Formula & Symmetry & Case & Theory & Remark & Volume per atom [A^3/atom] & expt. \\
\hline
Y2Pt & Pnma & biaxially strained by -1% in the (100) plane & PET-MAD-S 1.6 (machine-learned potential) & - & 24.6 & - \\
Ag4Au5Zn & P2/m & - & r²SCAN & - & 17.1 & - \\
Ba2NiP2 & I4/mmm & - & PET-OMat-S (machine-learned potential) & - & 31.7 & - \\
NiCu2Sn4 & C2/m & - & PBEsol & - & 18.6 & - \\
CuZrP2 & P4/nmm & at 3 GPa & PBEsol & - & 14.4 & - \\
CTe2 & P42/mnm & - & LDA & - & 32.4 & - \\
TaNi3 & Pmmn & - & r2SCAN+rVV10 & - & 11.9 & volume 12.22 Å³/atom (diffraction) \\
Ta2VFe3 & P63/mmc & - & r²SCAN & doubtful & 13.8 & - \\
Nb4N3 & R-3m & - & PBEsol & - & 11.7 & - \\
Te & P212121 & - & r2SCAN+D3(BJ) & - & 34.0 & Te (P3221): volume 33.77 Å³/atom (diffraction) \\
Cs2Cu2ZrTe4 & C222 & biaxially strained by -2.25% in the (001) plane & r²SCAN & - & 33.1 & - \\
Zr2CoPtCu2Ga2 & P-4m2 & - & PBEsol & - & 14.8 & - \\
Cr2Pd2AgAu3 & Fmmm & - & HSE06 & - & 16.4 & - \\
Cu3AuSn6 & R-3m & - & r²SCAN & - & 21.5 & - \\
Rb2Li4UO6 & P-3m1 & - & r²SCAN & - & 14.0 & - \\
Cd3STe2 & Imm2 & biaxially strained by -2% in the (001) plane & LDA & - & 29.5 & - \\